Calculated properties

wolframite-type WNiO4 (+2% biaxial strain in the (010) plane) was studied in WC, where its max. atomic spin moment m_s equals 1.557 μ_B. When unstrained WNiO4 (P2/c) is measured, the ordered moment is 2.25 μB (single crystal, for Ni, single-crystal neutron diffraction).

Within AM05+U+SOC, NbFeSr2O6 (space group C2/m, monoclinic) (remark: not the ground state) is found to have a max. atomic spin moment m_s of 4.289 μ_B and a highest atom-resolved orbital moment m_L in absolute value of 0.016 μ_B.

Within MS2, FeCaSrN2 (space group C2/m, monoclinic) (-2.25% uniaxial strain along [100]) is found to have a max. atomic spin moment m_s of 2.662 μ_B.

Within r²SCAN, Ba3IrO6 (space group C2/m) (-2.4% biaxial strain in the (010) plane) (remark: doubtful: two programs disagree under PBEsol) is found to have a max. atomic spin moment m_s of 1.648 μ_B and an energy difference ΔE with respect to the unstrained lattice of 10.67 meV per atom.